First-principles data

Formula	Symmetry	Case	Theory	Lattice parameter a [Å]	b lattice parameter [Å]	Cell length c [Å]	Mass density [g/cm^3]	Mean NN distance [Å]	Minimum distance from Si to its nearest neighbors [Å]	lab value
ZrTi3Si4	Pmm2	15 GPa	DFT (PBE)	3.623	7.548	4.099	5.143	2.593	2.563	-
orthorhombic dinickel silicide	-	-1.5% (001) biaxial strain	DFT (PBEsol)	4.841	3.645	7.111	7.701	2.287	2.283	Ni2Si (Pnma): a = 4.99, b = 3.72, c = 7.06 Å (diffraction, on the paper's own axes); unstrained Ni2Si (Pnma): density = 7.2 g/cm³ (290 K)